Computed values

* thallium gallium aluminum selenide (Tl2GaAlSe4) (space group P-4m2): HSE06 hybrid DFT calculated bandgap energy 1.38 eV
* barium uranium titanium oxide (Ba2UTiO6) (space group I4/mmm): r²SCAN+U E_f -3.42 eV atom⁻¹
* Ni11Fe4S16 (space group I-42m): r2SCAN meta-GGA magnetic moment 0.00 μ_B/atom
* BeSiO3 (space group Ama2): r2SCAN meta-GGA magnetic moment 0.00 μ_B/atom
* rubidium uranium oxide (Rb2U3O9) (space group Pmmm): HSE06 hybrid DFT calculated minimum direct energy gap 2.77 eV
* Na2LiMoF6 (space group P21/c): r²SCAN+U (remark: the magnetic order is undecided) largest atomic magnetic moment 1.74 Bohr magnetons, magnetization 0.30 T, energy advantage of parallel spin alignment over the best alternative arrangement 0.0 meV per magnetic atom
* LiBeSb (space group P63mc): HSE06 hybrid DFT calculated bandgap energy 1.32 eV
* Cs2K2Ni3F10 (space group I4/mmm): r²SCAN+U largest atomic magnetic moment 1.76 Bohr magnetons, magnetization 0.00 T, energy advantage of parallel spin alignment over the best alternative arrangement -48 meV per magnetic atom
* LiAl(BH4)4 (space group I-4): r²SCAN+rVV10 V/N 8.8 A^3/atom
* rubidium silver iridium bromide (Rb2AgIrBr6) (space group R-3m): r²SCAN+rVV10 magnetic moment 0.00 μ_B/atom
* cesium ruthenium oxide (CsRuO3) (space group Pbcm): r2SCAN meta-GGA V/N 20.3 A^3/atom
* Heusler Au2MnIn: DFT (PBE) E_f -0.08 eV atom⁻¹
* Sr2AsI2 (space group C2/m): HSE06 hybrid DFT calculated bandgap energy 1.59 eV
* indium vanadium fluoride (InVF3) (space group R-3): r²SCAN+U largest atomic magnetic moment 2.26 Bohr magnetons, magnetization 0.00 T, energy advantage of parallel spin alignment over the best alternative arrangement -55 meV per magnetic atom
* Cr2TeSeBr (space group Pnma): r2SCAN meta-GGA (remark: the magnetic order is undecided) magnetic moment 1.40 μ_B/atom
* Cs2MoICl5 (space group C2): r²SCAN+U+rVV10 V/N 32.3 A^3/atom
* Cs2AgBi intermetallic (space group Cmcm): r²SCAN+rVV10 E_f -0.43 eV atom⁻¹
* zirconium manganese phosphide (ZrMnP) (space group P-62m): r2SCAN meta-GGA largest atomic magnetic moment 3.13 Bohr magnetons, magnetization 0.00 T, magnitude of the spin polarisation P at the Fermi energy 0.0 %, energy advantage of parallel spin alignment over the best alternative arrangement -53.7 meV per magnetic atom; vs measured: ZrMnP (orthorhombic TiNiSi-type, Pnma): saturation moment per atom 0.6 μB (2 K, magnetometry)
* cesium mercury tin telluride (Cs2HgSnTe4) (space group I-42m): HSE06 hybrid DFT calculated bandgap energy 1.44 eV
* Rb2O2 (space group Immm), start: HSE06: derived from G₀W₀@HSE06 ΔEg (G₀W₀ − HSE06) 1.64 eV
* rubidium platinum carbide (Rb2PtC2) (space group P-3m1): DFT (PBE) magnetic moment 0.00 μ_B/atom
* Ba2BN2H3 (space group P3m1): HSE06 hybrid DFT calculated bandgap energy 3.66 eV
* Li4TiS4 (space group I41/amd), no spin: r²SCAN+rVV10 E_f -1.39 eV atom⁻¹
* TaSeBr (space group C2/m): r2SCAN meta-GGA V/N 25.4 A^3/atom
* Cu3Mo2O8(OH)2 (space group P-1): r2SCAN meta-GGA V/N 12.2 A^3/atom; vs measured: volume 12.19 Å³/atom (296 K, diffraction)
* MAX-phase Ti2GaN: DFT (PBE) shear modulus G 109 GPa, E 266 GPa
* U3BN3 (space group P2/m): r2SCAN meta-GGA V/N 13.4 A^3/atom
* BaFeCl5 (space group C2/c): r2SCAN meta-GGA V/N 25.7 A^3/atom
* Cs2Cd(CO3)2 (space group R-3m): HSE06 hybrid DFT calculated bandgap energy 4.63 eV
* B3O4NH2 (space group P1): HSE06 hybrid DFT magnetic moment 0.00 μ_B/atom
* ScIr2Si2 (space group P4/nmm): r2SCAN meta-GGA V/N 15.8 A^3/atom
* sodium titanium nitride (NaTi2N3) (space group Cmc2_1): r2SCAN meta-GGA E_f -1.42 eV atom⁻¹